Calculated properties

Crystal; Space group; Case; Method; Calculated band gap [eV]; lab value
Li2O; Fm-3m, #225; +0.8% uniaxial strain along [110]; HSE06; 6.59; unstrained Li2O (Fm-3m): band gap = 8.0 eV
RaSrSTe; R3m, #160; +2% uniaxial strain along [0001]; r²SCAN; 2.06; -
Zr4Rh4Bi3Sb; P-43m, #215; -; HSE06; 1.39; -
Na2S; P42/mnm; -; LDA; 1.79; -